Calculated properties

| Formula | Space group | Case | Method | Remark | V/N [Å^3/atom] | lab value |
|---|---|---|---|---|---|---|
| HfN2Zr | Pmmn, No. 59 | - | MACE-MPA-0 (machine-learned potential) | - | 11.9 | - |
| zinc blende CdTe | F-43m, No. 216 | - | DFT (PBE) | - | 36.3 | volume = 34.01 Å³/atom (diffraction) |
| Hf2O9SnSr3 | P4/mmm, No. 123 | at 5 GPa | DFT (PBE) | - | 13.7 | - |
| cubic perovskite SrNbO3 | Pm-3m | - | revPBE | - | 13.7 | SrNbO3 (Pnma): volume = 13.07 Å³/atom (diffraction) |
| CdS | P63/mmc, No. 194 | - | PBE+D3 | - | 20.4 | CdS (F-43m): volume = 24.81 Å³/atom (diffraction) |
| Bi2Ni3Sn2 | C2/m, No. 12 | biaxial ε_∥ = +4.5%, (001) plane | PET-OMAD-S (machine-learned potential) | doubtful: the cell's symmetry or starting geometry may have kept it from a lower structure | 19.8 | - |
| BaSrHf2O6 | R3m | - | DFT (PBE) | doubtful | 14.4 | - |
| Al2Pt | I4/mmm, No. 139 | biaxial ε_∥ = -3%, (001) plane | r2SCAN meta-GGA | - | 14.4 | unstrained Al2Pt (Fm-3m): volume = 17.20 Å³/atom (diffraction) |
| Al2O6PbZr | R32, No. 155 | - | DFT-LDA | - | 10.1 | - |
| CuMnRbS2 | I-4m2, No. 119 | biaxial ε_∥ = +0.5%, (100) plane | SevenNet-l3i5 (machine-learned potential) | - | 22.2 | - |
| Cd2SeTe | P-4m2, No. 115 | - | PBE+D3(BJ) | - | 31.2 | - |
| Ce3ZrO8 | C2/m | -0.75% biaxial strain in the (100) plane | DFT (PBEsol) | - | 12.4 | - |
| GeN8Si5 | I-4, No. 82 | biaxial ε_∥ = +3%, (100) plane | GFN1-xTB (tight binding) | - | 10.9 | - |
| Ca2Ag3VO6 | Fddd | - | PBE+U | - | 13.2 | - |
| O2SnZn | P4/nmm, No. 129 | - | PET-MAD-S 1.6+D3(BJ) (machine-learned potential) | - | 14.5 | - |
| InTi | P-6m2, No. 187 | - | MACE-MPA-0 (machine-learned potential) | - | 20.1 | - |
| O1-NiO2 | P-3m1 | -0.5% biaxial strain in the (0001) plane | DFT-LDA | - | 8.9 | - |
| Ge3Se4Sn | Pm, No. 6 | biaxial ε_∥ = +1.5%, (001) plane | rev-vdW-DF2 | - | 25.0 | - |
| rock salt NTi | Fm-3m, No. 225 | [001] axis strained uniaxially by +1% | DFT (PBE) | - | 9.6 | unstrained NTi (Fm-3m): volume = 9.49 Å³/atom (diffraction) |
| C3Nb2Ta | P-3m1, No. 164 | biaxial ε_∥ = +0.8%, (0001) plane | MACE-MPA-0 (machine-learned potential) | - | 11.5 | - |
| AlGeO6Si | P2, No. 3 | biaxial ε_∥ = -0.8%, (001) plane | PET-OMAD-S (machine-learned potential) | - | 15.9 | - |
| PbZnTe2 | R-3m | - | CHGNet 0.3.0 (machine-learned potential) | - | 29.4 | - |
| LuAuGe | P63mc | +1% uniaxial strain along [0001] | SCAN | - | 19.4 | unstrained LuAuGe (P63mc): volume = 19.68 Å³/atom (diffraction) |
| Ta2WSi6 | C222 | - | DFT (PBE) | - | 14.4 | - |